Simulation summary

ReLiN₂ (No. 166); r2SCAN+rVV10; average volume per atom: 9.1 A^3/atom
Hf₂Pa₂ThP₅ (No. 166); r2SCAN; average volume per atom: 20.8 A^3/atom
Co₃Mo₃Nb (No. 187); r2SCAN+rVV10; average volume per atom: 13.6 A^3/atom
ordered MnSe₀.₅S₀.₅ (No. 187); r2SCAN+rVV10; average volume per atom: 18.1 A^3/atom
ZrNbN2 (P63/mmc); r2SCAN; average volume per atom: 11.3 A^3/atom
AuNiF₆ (No. 148); r2SCAN+U; average volume per atom: 12.5 A^3/atom
HfTiTe (C2/m), no spin; r2SCAN+rVV10; average volume per atom: 22.1 A^3/atom
GeSiF8 (P-43m); r2SCAN+D4; average volume per atom: 15.1 A^3/atom
BaMg2MnS4 (I-42m); r2SCAN; average volume per atom: 23.9 A^3/atom
In₇GeIrO₈ (No. 216); PBE; average volume per atom: 16.1 A^3/atom
manganese titanate (MnTiO₃) (No. 161); PBEsol; average volume per atom: 10.4 A^3/atom; vs expt.: MnTiO3 (R-3): volume = 10.89 Å³/atom (diffraction)
FeMoO4 (F-43m); PBE; average volume per atom: 25.8 A^3/atom
Au₂LaNaSi₂ (No. 164); PBE; average volume per atom: 22.4 A^3/atom
Al₆K₄O₁₁ (No. 146); r2SCAN; average volume per atom: 11.8 A^3/atom
MnCuF₅ (No. 15); r2SCAN; average volume per atom: 12.6 A^3/atom
H₃PO (No. 160); r2SCAN+D4; average volume per atom: 9.5 A^3/atom
Al₂HgTe₄ (No. 11); r2SCAN+rVV10; average volume per atom: 32.3 A^3/atom
KBF₂O₂H₂ (No. 43); r2SCAN+rVV10; average volume per atom: 11.1 A^3/atom
high-temperature clinoenstatite (magnesium metasilicate) (No. 15); r2SCAN; average volume per atom: 10.8 A^3/atom; vs expt.: MgSiO3 (Pbca): volume = 10.39 Å³/atom (diffraction)
Sn₂K₂S₅ (No. 15); r2SCAN+rVV10; average volume per atom: 26.1 A^3/atom
sodium metaborate (NaBO₂) (No. 14); r2SCAN; average volume per atom: 11.0 A^3/atom; vs expt.: NaBO2 (R-3c): volume = 11.08 Å³/atom (diffraction)
ReNbO₆ (No. 146); r2SCAN+U; average volume per atom: 13.7 A^3/atom
SnGe₂Br₄ (No. 164); r2SCAN+rVV10; average volume per atom: 31.5 A^3/atom
ordered K₁.₂₅Na₀.₇₅PtAs₂ (No. 25); r2SCAN+rVV10; average volume per atom: 25.2 A^3/atom
CoFe₃Mn₂B₂ (No. 38); r2SCAN; average volume per atom: 10.0 A^3/atom
AuCsO₂ (No. 51); r2SCANh; average volume per atom: 26.4 A^3/atom
Cr₃MnLiS₆ (No. 5); r2SCAN; average volume per atom: 17.2 A^3/atom
V₂Mg₃O₅ (No. 166); r2SCAN; average volume per atom: 9.5 A^3/atom
zinc silicon nitride (ZnSiN₂) (No. 122); PBE; average volume per atom: 10.5 A^3/atom
BaTiTeO6 (P312); r2SCAN; average volume per atom: 15.1 A^3/atom
KLiSi2O5 (P21); r2SCAN+rVV10; average volume per atom: 12.8 A^3/atom; vs expt.: volume = 12.99 Å³/atom (150 K, diffraction)
Ni₆Mn₈Si₃ (No. 221); r2SCAN; average volume per atom: 13.4 A^3/atom